{"formula": "cubic La2ScInO6", "sg": "Fm-3m", "xc": "MACE-MPA-0 (machine-learned potential)", "average volume per atom [Å³ per atom]": 14.0}
{"formula": "trigonal Li2SrSiO4", "sg": "P3121", "case": "under an applied pressure of 10 GPa", "xc": "PET-OMat-S (machine-learned potential)", "average volume per atom [Å³ per atom]": 10.6}
{"formula": "BiSb3Se2Te4", "sg": "R3m", "xc": "PET-OMat-S+D3(BJ) (machine-learned potential)", "average volume per atom [Å³ per atom]": 30.5}
{"formula": "tetragonal Co2PdPtCu4", "sg": "P4mm", "case": "+1.5% biaxial strain parallel to (001)", "xc": "PBE", "average volume per atom [Å³ per atom]": 12.8}
{"formula": "trigonal Rb2PtC2", "sg": "P-3m1", "experiment": "volume = 26.08 Å³/atom (diffraction)", "xc": "PBE", "average volume per atom [Å³ per atom]": 27.2}
{"formula": "α-GeTe", "sg": "R3m", "case": "+0.8% biaxial strain parallel to (11-20)", "experiment": "unstrained GeTe (Fm-3m): volume = 27.16 Å³/atom (diffraction)", "xc": "LDA", "average volume per atom [Å³ per atom]": 26.4}
{"formula": "K2NiF4-type Sr2ZrO4", "case": "under an applied pressure of 8 GPa", "xc": "PET-MAD-S 1.6 (machine-learned potential)", "average volume per atom [Å³ per atom]": 14.6}
{"formula": "rhombohedral CaPbF4", "sg": "R-3m", "case": "+2% biaxial strain parallel to (0001)", "xc": "PBEsol", "average volume per atom [Å³ per atom]": 15.5}
{"formula": "B2 ScRu", "case": "under an applied pressure of 8 GPa", "experiment": "ScRu (Pm-3m) at ambient pressure: volume = 16.43 Å³/atom (diffraction)", "xc": "MACE-MPA-0 (machine-learned potential)", "average volume per atom [Å³ per atom]": 15.8}
{"formula": "tetragonal ThCu2Si2", "sg": "P4/nmm", "xc": "r²SCAN+SOC", "average volume per atom [Å³ per atom]": 16.5}
{"formula": "orthorhombic Ba2SiO4", "case": "under an applied pressure of 6 GPa", "experiment": "Ba2SiO4 (Pnma) at ambient pressure: volume = 15.84 Å³/atom (diffraction)", "xc": "r²SCAN+D3(BJ)", "average volume per atom [Å³ per atom]": 14.8}
{"formula": "monoclinic Sc5Al3N8", "sg": "P2/m", "case": "Pm site ordering, fraction of unlike pairs = 54%", "xc": "MACE-MPA-0 (machine-learned potential)", "average volume per atom [Å³ per atom]": 10.6}
{"formula": "monoclinic Cd4GeS6", "sg": "Cc", "experiment": "volume = 23.06 Å³/atom (293 K, diffraction)", "xc": "PBEsol", "average volume per atom [Å³ per atom]": 23.0}
{"formula": "monoclinic Nb2TiVSe8", "sg": "C2/m", "case": "-0.75% biaxial strain parallel to (001)", "xc": "PBEsol", "average volume per atom [Å³ per atom]": 20.2}
{"formula": "cubic TaRu3", "sg": "Pm-3m", "xc": "vdW-DF2", "average volume per atom [Å³ per atom]": 15.9}
{"formula": "tetragonal HgZnTe2", "sg": "P-4m2", "xc": "PBE", "average volume per atom [Å³ per atom]": 33.3}
{"formula": "rhombohedral Mg2TiGeO6", "sg": "R3", "case": "ε_[0001] = -1%, uniaxial", "xc": "LDA", "average volume per atom [Å³ per atom]": 9.7}
{"formula": "cubic SiSn", "sg": "Pm-3m", "xc": "GFN1-xTB (tight binding)", "average volume per atom [Å³ per atom]": 17.2}
{"formula": "hexagonal WSeO6", "sg": "P6/mmm", "xc": "PBEsol", "average volume per atom [Å³ per atom]": 14.4}
{"formula": "wurtzite CuCl", "sg": "P63mc", "case": "+0.5% biaxial strain parallel to (0001)", "experiment": "unstrained CuCl (P63mc): volume = 21.25 Å³/atom (diffraction)", "xc": "SevenNet-l3i5 (machine-learned potential)", "average volume per atom [Å³ per atom]": 19.8}
{"formula": "rhombohedral GaP", "sg": "R-3m", "experiment": "GaP (F-43m): volume = 20.24 Å³/atom (diffraction)", "xc": "PET-OMat-S (machine-learned potential)", "average volume per atom [Å³ per atom]": 21.1}
{"formula": "orthorhombic GaAl4P3As2", "sg": "Imm2", "case": "+3% biaxial strain parallel to (001)", "xc": "GFN1-xTB (tight binding)", "average volume per atom [Å³ per atom]": 22.3}
{"formula": "NaCl-type LiH", "case": "ε_[110] = +1.5%, uniaxial", "experiment": "unstrained LiH (Fm-3m): volume = 8.45 Å³/atom (diffraction)", "xc": "PBE+D3(BJ)", "average volume per atom [Å³ per atom]": 7.4}
{"formula": "tetragonal Pb3HfTi2O9", "sg": "P4/mmm", "xc": "PBE", "average volume per atom [Å³ per atom]": 13.2}
{"formula": "monoclinic TiPtS2Se2", "sg": "P2/m", "xc": "PBE+D3(BJ)", "average volume per atom [Å³ per atom]": 19.7}
{"formula": "monoclinic BaSrBi2Sb2", "sg": "Cm", "xc": "PBE", "average volume per atom [Å³ per atom]": 37.5}
{"formula": "monoclinic NiCuAl2", "sg": "P2/m", "xc": "PBEsol", "average volume per atom [Å³ per atom]": 12.7}
{"formula": "WMoAgAl5", "sg": "P4/mmm", "case": "+2.4% biaxial strain in the (100) plane", "xc": "EAM (force field)", "average volume per atom [Å³ per atom]": 17.3}
{"formula": "orthorhombic HfZr2Cr", "sg": "Pmmm", "case": "-3% biaxial strain parallel to (010)", "xc": "PBEsol", "average volume per atom [Å³ per atom]": 18.7}
{"formula": "TiTaAlC", "sg": "P-6m2", "xc": "PBEsol", "average volume per atom [Å³ per atom]": 13.8}
{"formula": "fluorite-type AuGa2", "experiment": "volume = 18.57 Å³/atom (diffraction)", "xc": "MACE-MPA-0 (machine-learned potential)", "average volume per atom [Å³ per atom]": 19.9}
{"formula": "cubic CdPb3Te4", "sg": "Pm-3m", "case": "+1.6% biaxial strain parallel to (001)", "xc": "PET-OMAD-S (machine-learned potential)", "average volume per atom [Å³ per atom]": 32.9}